formula & space group & case & method & remark & cell volume per atom [Å³ per atom] & experiment \\
\hline
TaRuAgNi & Pmmm & - & LDA & - & 14 & - \\
MgV$_{2}$S$_{6}$ & C2/m & - & r2SCAN & - & 23 & - \\
CdHg2Zn2Se5 & I-4m2 & -2% biaxial strain in the (001) plane & PBEsol & - & 26 & - \\
Ti$_{2}$ZnAl$_{3}$ & R$\bar{3}$m & - & HSE06 & - & 15 & - \\
H$_{4}$SnNI$_{3}$ & R3 & - & PBEsol & - & 26 & - \\
HfTe$_{2}$ (hafnium(IV) telluride) & P6$_{3}$mc & pressurized to 1.5 GPa & rVV10 & - & 30 & - \\
K$_{2}$CuIrH$_{6}$ & P$\bar{3}$m1 & +1% (0001) biaxial strain & r2SCAN & - & 14 & - \\
Ba2SbZnN & P4/mmm & - & LDA & - & 27 & - \\
Cs$_{2}$ZnSnTe$_{4}$ & I$\bar{4}$2m & - & HSE06 & - & 40 & - \\
Y$_{2}$Ge & R$\bar{3}$m & - & PET-OMat-S (machine-learned potential) & doubtful: it relaxed to a cell whose proportions differ from the given one's by over 8% & 30 & - \\
MgScS$_{2}$ & R$\bar{3}$m & - & r2SCAN & - & 18 & - \\
PbO$_{2}$ (plumbic oxide) & C2/m & pressurized to 6 GPa & N12 & - & 13 & PbO2 (P42/mnm) at ambient pressure: volume 13.88 Å³/atom (diffraction) \\
zircon-type lutetium vanadate & I4$_{1}$/amd & - & HSE06 & - & 13 & volume 12.80 Å³/atom (298 K, diffraction) \\
La$_{2}$In$_{3}$AgS$_{8}$ & Imm2 & - & HSE06 & - & 26 & - \\
Ag$_{2}$HgO$_{4}$ & I4$_{1}$/a & - & r2SCAN & - & 13 & - \\
PbCO2Cl & C2/m & -2% biaxial strain in the (010) plane & r2SCAN & - & 16 & - \\
LaIrGe$_{3}$ & I4mm & - & r2SCAN+rVV10 & - & 20 & - \\
Ba$_{3}$CaS$_{4}$ & Cmmm & - & SevenNet-l3i5 (machine-learned potential) & - & 31 & - \\
YBiO$_{2}$Se & Cmcm & - & MACE-MPA-0 (machine-learned potential) & - & 19 & - \\
AlBAs$_{2}$ & P$\bar{4}$m2 & -2% (100) biaxial strain & r2SCAN & - & 18 & - \\
BeZnSe2 & P-4m2 & -1% uniaxial strain along [001] & PBEsol & - & 19 & - \\
SrCu$_{2}$O$_{2}$ & I4$_{1}$/amd & - & WC & - & 14 & - \\
HgGa$_{2}$S$_{2}$Se$_{2}$ & C2 & pressurized to 1 GPa & r2SCAN & - & 24 & - \\
In$_{2}$SnBi$_{2}$ & C2/m & - & HSE06 & - & 29 & - \\